First-principles data

According to hybrid DFT (HSE06), Pb_Al in AlFe3 (space group No. 139) (on 1 of 8 sublattice sites) (remark: doubtful: the cells may be in different spin or electronic states, so their differences needn't come from the stated change) has a DOS near EF (about ±0.4 eV) of 0.375 states/eV per atom, a spin polarisation of the electronic states near the Fermi level of -31.47 %, a total spin moment ms of the cell of 65.07 μ_B and a largest on-site spin moment of 2.943 μ_B.
At the TASK level, Ga_Ge in chalcopyrite ZnGeAs2 (space group No. 122) (on 1 of 10 sublattice sites) shows a calculated maximum gap around the Fermi energy of 1.128 eV and a calculated ε(lowest unoccupied) − ε(highest occupied) of 0.000 eV. Experiment gives undoped ZnGeAs2 (I-42d) a band gap of 1.15 eV.
According to hybrid DFT (HSE06), Bi2AcLi2Rb(11-20) (space group No. 164) (film 4.9 angstroms in thickness) has a calculated band gap of 1.15 eV.
According to TM, AlB2-type CrB2(10-11) (film 5.8 angstroms in thickness) has a magnetization M of 0.09 μB/atom.
According to TM, P substituting for S (site 2 of 2) in SeS (space group P212121) (1 in 16) has a total spin moment ms of the cell of 0.999 μ_B and a largest on-site spin moment of 0.257 μ_B.
According to DFT (r2SCAN), Mo2O3(11-20) (space group No. 167) (film 9.3 angstroms in thickness) has a DOS near EF (about ±0.2 eV) of 0.252 states/eV per atom.
According to DFT (LDA), Ni5Mn(010) (space group No. 65) (film 15.7 angstroms in thickness) has a DOS near EF (about ±0.2 eV) of 1.545 states/eV per atom, a spin polarisation of the electronic states near the Fermi level of -4.74 % and a largest on-site spin moment of 2.794 μ_B.
According to HSE06+D3(BJ), Bi_Se (site 5 of 7) in Ta2Hf2Se7Te (space group No. 6) (on 1 of 14 sublattice sites) has a DOS near EF (about ±0.4 eV) of 0.353 states/eV per atom.
At the DFT (r2SCAN) level, Pt3CuNiAl3 (space group I4mm) shows a mean atomic volume of 14.0 Å³/atom.
According to r2SCAN-L, Ga_Nb in 2H-NbS2 (on 1 of 8 sublattice sites) (remark: doubtful: the cells may differ in a second way, such as a distortion that only some of them made, so their differences needn't come from the stated change) has a DOS near EF (about ±0.4 eV) of 0.575 states/eV per atom.
According to hybrid DFT (HSE06), the (10-10) surface of Pd2Sn (space group P-62m) (19.2 Å film) has a calculated band gap of 0.00 eV. When bulk Pd2Sn (C37, Pnma) is measured, the band gap is 0 eV (a metal, no gap).
According to DFT (PBEsol), the (110) surface of Pt3Ni7 (space group C2/m) (14.0 Å film) has a specific surface energy of 2.55 J/m2.
According to optB88-vdW, neutral V_Se (site 2 of 3) in WTaSSe3 (space group No. 187) (supercell size: 36 atoms, reference: pure elements) (remark: doubtful: it includes the strain energy of another functional's geometry) has an energy of formation of 2.41 eV.
At the vdW-DF2 level, neutral S_Mo (site 2 of 3) in Mo2STe3 (space group No. 187) (36-site supercell) (remark: doubtful) shows a total spin moment ms of the cell of 0.016 μ_B.
According to DFT (r2SCAN), neutral V_Hf (site 1 of 3) in ZrHf3C2N2 (space group No. 99) (32-site supercell) (remark: doubtful) has a DOS near EF (about ±0.4 eV) of 0.215 states/eV per atom.
At the DFT (r2SCAN) level, Tl_In in BiSnIn (space group No. 216) (on 1 of 8 sublattice sites) shows a length of lattice vector a of 7.419 Å, a mean distance between the dopant and its 4 nearest neighbours of 3.266 Å and an atomic volume change ΔΩ/Ω0 of 0.448 %.
At the MACE-MPA-0 (machine-learned potential) level, SmNa3Br6(11-20) (space group No. 148) (film 7.4 angstroms in thickness) shows a specific surface energy of 0.16 J/m2.
According to DFT (r2SCAN), the (110) surface of Ta3Au (space group P4/mmm) (9.5 Å film) has an E_vac − EF of 4.66 eV.
At the MACE-MPA-0 (machine-learned potential) level, ZrAl4SiO10 (space group No. 38) (remark: doubtful: the cell and its end members may not have kept one structure) shows an enthalpy of mixing ΔH_mix from the Cmcm end members Al2SiO5 and Al2ZrO5 of 20.84 meV per atom.
According to SOGGA, neutral Al_Mg in Al4MgCa (space group No. 216) (48-site supercell) (remark: doubtful) has a DOS near EF (about ±0.4 eV) of 0.554 states/eV per atom.
At the vdW-DF3-opt1 level, Al2NiSr(11-20) (space group No. 160) (film 8.4 angstroms in thickness) shows an E_vac − EF of 3.58 eV.
According to HSE12, the (10-11) surface of RhCo2Al4 (space group R-3m) (10.4 Å film) (remark: doubtful) has an E_vac − EF of 3.94 eV.
According to HSE06+D3, an isolated sheet of PtSSe (space group No. 12) (2 ML) has an ionization potential of 5.87 eV.
At the DFT (r2SCAN) level, neutral Ti_Si (next to 2 Si, 4 Ta and 2 V) in VTa2TiSi8 (space group No. 5) (supercell size: 36 atoms, reference: pure elements) shows an energy of formation of -0.26 eV.
According to DFT (PBEsol), Ga5P2Sb3 (space group No. 44) has a lowest zone-centre optic mode frequency (negative when imaginary) of 48.58 cm-1.
At the r2SCAN+D3(BJ)-ATM level, neutral O_i in Ir2Sc2O7 (space group No. 227) (44-site supercell) shows a DOS near EF (about ±0.4 eV) of 0.366 states/eV per atom.
According to DFT (LDA), an isolated sheet of InScTe3 (space group No. 36) (2 ML) has an ionization potential of 5.33 eV.
At the r2SCAN+D4 level, neutral V_P (site 1 of 2) in Al5P3Sb2 (space group No. 44) (supercell size: 50 atoms, reference: pure elements) (remark: doubtful: it includes the strain energy of another functional's geometry) shows an energy of formation of 4.16 eV.
According to PBEsol+SOC, Al3Fe8(10-11) (space group No. 166) (film 3.4 angstroms in thickness) has a magnetization M of 1.76 μB/atom.
According to TASK, ZrHfN2O (space group No. 107) has a calculated maximum gap around the Fermi energy of 2.683 eV and a calculated ε(lowest unoccupied) − ε(highest occupied) of 2.683 eV.
According to DFT (LDA), RhIrP4 (space group No. 7) has an optical transition energy (median) of 3.745 eV and an enthalpy of mixing ΔH_mix from the P21/c end members RhP2 and IrP2 of -0.620 meV per atom.
At the r2SCAN+D3(BJ) level, an isolated sheet of In2SeS (space group No. 31) (1 monolayer) shows a cleavage energy Ecl of 0.25 J/m2.